First-principles data

When cubic Y2BiAs (#227) is calculated with r2SCAN meta-GGA, the energy of formation is -1.44 eV per atom.
We ran r2SCAN meta-GGA on hexagonal Y3RhIr2Sn3 (#189) (non-spin-polarized) and found that its energy of formation is -0.93 eV per atom.
When YCo5P3 (Pnma) is calculated with r2SCAN meta-GGA, the energy of formation is -0.77 eV per atom.
We ran r2SCAN meta-GGA on Mn3NiSi4 (R3) and found that its energy of formation is -0.34 eV per atom.
We ran r2SCAN meta-GGA on Ca5Cu2Cd (I4/mcm) and found that its energy of formation is -0.17 eV per atom.
When Ba3Al2P4 (C2/c) is calculated with r2SCAN meta-GGA, the energy of formation is -1.18 eV per atom.
We ran r2SCAN meta-GGA on hexagonal Gd5NiPb3 (#193) and found that its energy of formation is -0.62 eV per atom.
We ran r2SCAN+rVV10 on triclinic K6F7 (#2) and found that its energy of formation is -2.73 eV per atom.
We ran r2SCAN+U on AgNiF3 (Imm2) and found that its energy of formation is -1.85 eV per atom.
We ran PBE0 on rhombohedral SrLa6Zr6F44 (#146) and found that its energy of formation is -4.11 eV per atom.
When LiBiS2 (R-3m) is calculated with r2SCAN meta-GGA, the energy of formation is -0.85 eV per atom.
We ran r2SCAN+rVV10 on rhombohedral Rb3Sb7 (#161) and found that its energy of formation is -0.33 eV per atom.
When triclinic CsLuHfO4 (#2) is calculated with r2SCAN meta-GGA, the energy of formation is -3.33 eV per atom.
We ran HSE06 hybrid DFT on rhombohedral Sr2LuTa3O11 (#167) and found that its energy of formation is -3.19 eV per atom.
When half-Heusler LuPdBi (F-43m) is calculated with r2SCAN meta-GGA, the energy of formation is -0.96 eV per atom.
When ScCuGe (F-43m) (no spin) is calculated with r2SCAN meta-GGA, the energy of formation is -0.63 eV per atom.
When cubic NbFeSb (#216) is calculated with DFT (PBE), the energy of formation is -0.34 eV per atom.
We ran r2SCAN+rVV10 on K2NiF4-type Sr2TiO4 and found that its energy of formation is -3.42 eV per atom. As measured, Sr2TiO4 (I4/mmm) has a formation enthalpy of -3.387 eV/atom (298 K, Kubaschewski's thermochemical tables).
When trigonal Cs3As5O9 (#157) is calculated with DFT (PBE), the energy of formation is -1.44 eV per atom.
When La2Au2InSb (I-42d) is calculated with DFT (PBE), the energy of formation is -0.87 eV per atom.
When hexagonal LiZrIrSn (#186) is calculated with r2SCAN meta-GGA, the energy of formation is -0.61 eV per atom.
We ran DFT (PBE) on Mo3P (I-42m) and found that its energy of formation is -0.36 eV per atom.
When monoclinic In3AlN4 (#4) is calculated with r2SCAN meta-GGA, the energy of formation is -0.46 eV per atom.
We ran r2SCAN+U on tetragonal LiV2F5 (#141) and found that its energy of formation is -2.95 eV per atom.
We ran r2SCAN meta-GGA on monoclinic ZrTi3N5 (#8) and found that its energy of formation is -1.70 eV per atom.
We ran r2SCAN+rVV10 on NaBa7N2 (P-6m2) and found that its energy of formation is -0.37 eV per atom.
We ran r2SCAN+rVV10 on rhombohedral Rb2Te7 (#148) and found that its energy of formation is -0.41 eV per atom.
We ran r2SCAN meta-GGA on tetragonal BaCuSe2 (#129) and found that its energy of formation is -1.16 eV per atom.
We ran r2SCAN meta-GGA on tetragonal CsZr2N3 (#139) and found that its energy of formation is -1.41 eV per atom.
We ran DFT (PBE) on cubic Cs2ZrF6 (#225) and found that its energy of formation is -3.41 eV per atom.
We ran DFT (PBE) on trigonal Na2Ga2Sb2O7 (#147) and found that its energy of formation is -1.64 eV per atom.
When tetragonal Eu2H2ICl (#99) is calculated with r2SCAN meta-GGA, the energy of formation is -1.54 eV per atom.